DFT results

## InGaS3 (R3c)
PBE results
mean atomic volume: 20.8 A^3/atom

## frohbergite (FeTe2)
r2SCAN results
a-axis lattice constant: 5.242 angstrom
cell length b: 6.242 angstrom
length of lattice vector c: 3.877 angstrom
experimental value: a = 5.29, b = 6.27, c = 3.86 Å (on the paper's own axes)

## wurtzite AlAs
revPBE results
stiffness matrix element C44: 31.90 GPa

## NaAg2SbS4(100) slab (I-42m), 6.1 Å film
PBE+D3(BJ) results
electron affinity: 3.79 eV

## ordered Hf0.5Zr0.5SeTe (Pm), isolated sheet, 2 layers
LDA results
remark: doubtful: differences from other cells or methods may come from unequal k-meshes, smearings or other settings
D(E) averaged from about 0.2 eV below to about 0.2 eV above EF: 0.199 states/eV per atom

## ordered In0.5Ga0.5Se (P63mc)
LDA results
ΔEf: -0.51 eV atom⁻¹

## InAl5P2As4 (Pmm2), substitutional O on the P site (next to 4 Al), 1 in 4
PBEsol results
a-axis lattice constant: 3.979 angstrom
cell length b: 3.990 angstrom
length of lattice vector c: 16.46 angstrom
average of the 4 shortest interatomic distances from the doping site: 2.055 angstrom
change in cell volume per atom: -4.565 %

## ordered VW0.5Mo0.5S4 (Pmm2), neutral antisite Mo on the vanadium sublattice (site 2 of 2), 24-atom cell
PBE+D3(BJ) results
remark: doubtful
D(E) averaged from about 0.4 eV below to about 0.4 eV above EF: 0.366 states/eV per atom

## ordered Zr0.25Ti0.75Si2 (Amm2)
LAK results
D(E) averaged from about 0.4 eV below to about 0.4 eV above EF: 0.257 states/eV per atom

## ordered GaP0.5As0.5 (Pmn21)
r2SCAN results
Debye temperature derived from elastic moduli: 392.8 K

## LaSnPb2 (P4/mmm)
AM05 results
remark: doubtful: it includes the strain energy of another functional's geometry
excess enthalpy over a mechanical mixture of Pm-3m LaPb3 and Pm-3m LaSn3: 7.142 meV/atom

## Nb3Sb (P42/mmc), neutral antisite Nb on the Sb sublattice, under -2.4% of biaxial strain in the (001) plane, 32-atom cell
PBE results
D(E) averaged from about 0.4 eV below to about 0.4 eV above EF: 0.636 states/eV per atom